First-principles data

With DSH, we obtain for C6H6N2O2Te [P-1] (at 1.5 GPa) a calculated energy gap of 3.90 eV.
Calculations on cyclododecasulfur (S) with evGW0@r2SCAN yield a calculated Eg (direct) of 4.084 eV.
Calculations on Hf6NO [P-3] (+1% biaxial strain in the (0001) plane) with DFT-PBEsol yield an electronic density of states near the Fermi level (within about 0.4 eV) of 0.559 states/eV per atom, a strain energy of 3.079 meV atom⁻¹ and an avg. in-plane stress (+ = tension) of 2.823 GPa.
Calculations on PbHgSeTe [P2/m] with DFT-r2SCAN yield a volumetric mass density of 8.681 g cm⁻³, an average distance from each atom to its closest neighbor of 2.911 Å, an a-axis lattice constant of 7.384 Å, a length of lattice vector b of 4.433 Å, a c-axis lattice parameter of 7.497 Å and a lattice angle β of the conventional cell of 106.7 °.
With DFT-r2SCAN, we obtain for Ca2Ir4InSi3 [P-4m2] a stiffness matrix element C33 of 229.4 GPa, a stiffness matrix element C44 of 43.40 GPa, a ν (Hill average) of 0.353, a polycrystalline longitudinal sound velocity of 4.767 km/s, an aggregate shear-wave velocity VS of 2.270 km/s and an elastic Debye temperature θD of 291.6 K.
Calculations on Zr5S4 [I4/m] (+1.5% biaxial strain in the (001) plane) with DFT (LDA) yield an electronic density of states near the Fermi level (within about 0.2 eV) of 0.752 states/eV per atom.
Calculations on Ca2HgSn [Fm-3m] with DFT-r2SCAN (remark: doubtful: the gap is so narrow that the bands may be crossed or inverted) yield a calculated Eg (direct) of 0.167 eV.
With LDA+SOC, we obtain for hexagonal Mn3Ge (+1.5% uniaxial strain along [0001]) a magnetization M of 1.52 μB per atom. In the lab, unstrained Mn3Ge (D0_22, I4/mmm) shows a saturation moment per atom of 0.23 μB (298 K, composition Mn3.4Ge).
Calculations on Sc3CoAg2 [Cmmm] with HISS yield a calculated energy gap of 0.00 eV.
With HSE12, we obtain for Sc8Si [I4/mmm] (on the lattice of Hf8Si) a calculated energy gap of 0.00 eV.
Calculations on Sc2TiN3 [Cmmm] with DFT-r2SCAN yield a calculated energy gap of 0.00 eV.
Calculations on ZrTi4Co [P4/mmm] with TM (remark: doubtful: it includes the strain energy of another functional's geometry) yield a heat of formation of -0.11 eV/atom.
Calculations on Ta2MnNi [P4/mmm] with PET-OMat-S (machine-learned potential) yield a V/N of 14.5 Å^3/atom.
Calculations on GaAl2As3 [P3m1] with DFT-PBEsol yield a heat of formation of -0.39 eV/atom.
Calculations on LiGaSe2 [I-42d] with DFT (LDA) yield a calculated Eg (direct) of 1.964 eV. In the lab, LiGaSe2 (I-42d) shows a band gap of 3.4 eV (powder, optical band gap).
Calculations on BaCrF6 [Fm-3m] (spins parallel) with DFT-r2SCAN yield a magnetization M of 0.25 μB per atom.
Calculations on Ag2HgGeSe2Te2 [P1] with DFT-PBEsol yield a calculated energy gap of 0.00 eV.
Calculations on NpSi3 [P4/mmm] (+0.8% biaxial strain in the (001) plane) with PBEsol+D3(BJ) yield a V/N of 15.0 Å^3/atom.
With DFT-HSE06, we obtain for TiSn4C5 [P3m1] an onset of the high-absorption region (α ≥ 10/μm) of 2.888 eV, a reflectivity R(λ = 589 nm) of 28.71 %, an index of refraction at 589 nm of 3.309, an extinction coefficient k at 589 nm of 0.000, an index of refraction at 193 nm of 2.458 and an extinction coefficient k at 193 nm of 2.329.
Calculations on Zr2PdAuGa4 [Amm2] with DFT-r2SCAN yield an electronic density of states near the Fermi level (within about 0.2 eV) of 0.462 states/eV per atom.
Calculations on TiMo2S8 [P-3m1] with GFN1-xTB (tight binding) (remark: without LO-TO splitting) yield a highest phonon wavenumber at q = 0 (without LO–TO splitting) of 532 cm⁻¹.
Calculations on Ta2HfC [P6_3/mmc] (at 15 GPa) with DFT-HSE06 yield a V/N of 14.9 Å^3/atom.
Calculations on In3Ga4AlN8 [Pm] with DFT-r2SCAN yield a harmonic average of the effective mass of holes over crystal directions of 0.406 m₀ and a median energy of optical transitions of 6.964 eV.
With PET-MAD-S 1.6 (machine-learned potential), we obtain for Y6Sb5S [C2/m] a lowest optical phonon frequency at Γ (imaginary shown as negative) of 57.71 cm⁻¹.
Calculations on Kr [Im-3m] with LDA (VWN) (remark: doubtful: it includes the strain energy of another functional's geometry) yield an energy relative to fcc of 3.62 meV atom⁻¹.
With DFT-HSE06, we obtain for Pt2NiCu9 [Cmmm] a calculated energy gap of 0.00 eV.
Calculations on ordered Ge0.2Si0.8C [P3m1] (on the lattice of SnSi4C5) with DFT-r2SCAN yield a bulk modulus K of 164 GPa.
With DFT-PBEsol, we obtain for AgCO3 [R-3c] (+3% biaxial strain in the (0001) plane) an electronic density of states near the Fermi level (within about 0.2 eV) of 0.476 states/eV per atom, a strain energy of 7.686 meV atom⁻¹ and an avg. in-plane stress (+ = tension) of 3.849 GPa.
With TASK, we obtain for HgMg3S3Te [P3m1] a me* of 0.28 m₀.
With BLYP, we obtain for FeVO4 [Cmmm] (remark: doubtful) a magnetization M of 0.27 μB per atom.
Calculations on Pd2InTe [P-6m2] with DFT-HSE06 yield a heat of formation of -0.58 eV/atom.
Calculations on PbZn2SnSe4 [Pmmm] (on the lattice of PbZn2SnS4) with DFT-HSE06 yield a calculated energy gap of 0.00 eV.